Computed values

Q: What does r²SCAN+rVV10 give for ferrielectric CuInP2S6?
A: The elastic modulus c44 is 8.9 GPa, the elastic modulus c55 is 8.4 GPa, the elastic modulus c66 is 41.0 GPa, the elastic modulus c15 is -1.0 GPa, the elastic modulus c25 is 1.6 GPa and the elastic modulus c35 is -1.1 GPa.

Q: What does r²SCAN give for cubic Cs2KCuF6 [Fm-3m]?
A: The net spin moment is 0.00 Bohr magnetons per atom.

Q: What does r²SCAN give for hexagonal Sc10Si3As3 [P-62m]?
A: The CIELAB lightness is 72, the colour parameter a* is 1, the b* coordinate in CIELAB colour space is 1 and the C* is 1.

Q: What does r²SCAN give for cubic LaMgCd2 [Fm-3m]?
A: The volume per atom is 25.6 Å³/atom.

Task: estimate the HSE result for Tl2FeHfO6 [R3].
Answer: magnitude of the largest Fe magnetic moment within atomic spheres 4.01 μB and magnitude of the largest Tl magnetic moment within atomic spheres 0.17 μB

Task: estimate the r²SCAN+U+rVV10 result for trigonal NaPbCrCl6 [P-31c].
Answer: EFG tensor eigenvalue Vzz for Cr 0.025 ×10²¹ V/m², EFG asymmetry parameter η at the Cr site 0.00, magnitude of CQ(Cr) 0.091 MHz, highest ν_NQR(Cr) 0.045 MHz, EFG tensor eigenvalue Vzz for Cl 10.4 ×10²¹ V/m² and EFG asymmetry parameter η at the Cl site 0.94

Task: estimate the r²SCAN+rVV10 result for Tl3Ca2USe6 [C2/m].
Answer: nearest-neighbour bond length d(U–Se) 2.76 Å, nearest-neighbour bond length d(Ca–Se) 2.94 Å and nearest-neighbour bond length d(Tl–Se) 3.24 Å

Q: What does r²SCAN give for tetragonal BeO [P42/mnm]?
A: The K0 is 213 GPa.
In experiments on BeO (P63mc), the bulk modulus is 212 GPa.